[MACE-MPA-0 (machine-learned potential)] MgZn2Cd3SeSTe4 [Cm]: V/N = 31.0 Å³/atom
[DFT-PBEsol] RbLi₂F₃ [I4/mmm], neutral missing F atom (v_F) (4-fold site), 30-atom cell: theoretical largest gap near EF = 5.489 eV, theoretical energy gap between occupied and unoccupied states = 0.783 eV
[PET-OMat-S (machine-learned potential)] Fe₃Co₄NiB₄ [Cmm2], neutral antisite Fe on the Co sublattice (Fe_Co) (next to 4 B, 3 Co, 5 Fe and 3 Ni), 36-atom cell, from the pure elements: defect formation energy = -0.09 eV
[r2SCAN+D3(BJ)-ATM] Cs₂IrClBr₅(100) surface [I4mm], 7.4 Å film: largest atomic spin magnetic moment = 0.597 μ_B
[DFT-r2SCAN] VCr₃Ru₄ [Im3̄m]: net magnetization = 0.92 μB per atom
[DFT-HSE06] RbZn₂BO₃Br₂ [R32]: theoretical largest gap near EF = 5.354 eV, theoretical energy gap between occupied and unoccupied states = 5.354 eV [lab value: optical gap 5.79 eV (UV absorption edge)]
[PET-OMat-S (machine-learned potential)] CaCuSn [P4/nmm], (100) surface, 6.7 Å film: E_surf = 0.75 J/m²
[DFT-r2SCAN] IrCo₄Ni₂(112̄0) surface [R3m], 3.8 Å film: D(E) averaged from about 0.2 eV below to about 0.2 eV above EF = 0.935 states/eV per atom, spin polarisation near the Fermi level = -60.47 %, largest atomic spin magnetic moment = 2.136 μ_B
[DFT-PBEsol] BaPd₄Bi₂ [P4₂/mnm], Pb incorporated on the Bi sublattice (Pb_Bi), 1 in 8: energy of substitution = 0.23 eV
[PET-OMat-S (machine-learned potential)] Lu₄PdAuCu₂ [Pm]: G_Hill = 29.90 GPa, Hill-averaged Young's modulus = 80.42 GPa, highest phonon frequency at q = 0 for the cell used in the calculation = 153.0 cm-1, formation energy referenced to the Pmc21 phases of Lu₂AuCu and Lu₂PdCu = -0.066 meV/atom, Hill-averaged Poisson ratio = 0.345, vL (polycrystal) = 3.360 km s⁻¹
[r2SCAN+D3(BJ)] InAl₂NAs₂(010) surface [Cm], 5.6 Å film: CBM depth below vacuum = 4.29 eV
[DFT-PBEsol] NaAgCd₂In₂S₆ [Pm]: average distance from Cd to its 4 nearest neighbors = 2.528 Å
[DFT-HSE06] BeHgZnTe₃(010) surface [Imm2], 8.5 Å film: E_surf = 0.23 J/m²
[DFT-r2SCAN] W₃Mo₃Pt₂ [P4̄m2]: D(E) averaged from about 0.4 eV below to about 0.4 eV above EF = 0.765 states/eV per atom
[DFT-PBEsol] HfTi₂SiO₈ [P2], neutral missing Ti atom (v_Ti) (site 1 of 2), 24-atom cell, from the pure elements: defect formation energy = 14.65 eV
[HSEsol] V₅Cr₄(110) surface [I4/mmm], 18.4 Å film (remark: doubtful: it includes the strain energy of another functional's geometry): E_surf = 3.30 J/m²